Calculated properties

Q: What does DFT-PBE give for D022 ZrAl3 (I4/mmm)?
A: The atomic volume is 18 Å³/atom.

Q: What does DFT-PBEsol give for In2Al3BN6 (Cm, monoclinic)?
A: The average In-site bond length (4 nearest neighbors) is 2.118 Å.

Task: estimate the DFT-PBEsol result for scandium tantalate (P-4m2, tetragonal).
Answer: density ρ 7.725 g/cm3, average nearest-neighbor distance 2.010 Å, lattice parameter a 3.480 Å, lattice constant c 5.145 Å and average Ta-site bond length (4 nearest neighbors) 1.973 Å

Q: What does vdW-DF-cx give for SnHf5N8 (F-43m)?
A: The reciprocal of the direction-averaged inverse hole effective mass is 0.564 m₀.

Task: estimate the DFT-PBEsol result for ScNi2Si2 (I4/mmm, tetragonal).
Answer: density ρ 5.348 g/cm3, average nearest-neighbor distance 2.382 Å, lattice parameter a 3.776 Å, lattice constant c 9.517 Å and average Sc-site bond length (18 nearest neighbors) 3.043 Å
Measurements on it find a = 3.806, c = 9.579 Å (tetragonal).

Q: What does MACE-MPA-0+D3(BJ) (machine-learned potential) give for lanthanum copper oxysulfide (P4/nmm, tetragonal)?
A: The atomic volume is 16 Å³/atom.
As measured, LaCuOS (P4/nmm) has a volume of 17.00 Å³/atom (diffraction).

Q: What does DFT-PBE give for Ba7Cr2Al2Ge9 (Fmm2, orthorhombic)?
A: The magnetic moment per atom is 0.4 μ_B/atom.

Task: estimate the HSE06@PBE result for NaYZr2O6 (Amm2, orthorhombic) (at 6 GPa).
Answer: computed minimum vertical band gap 5.378 eV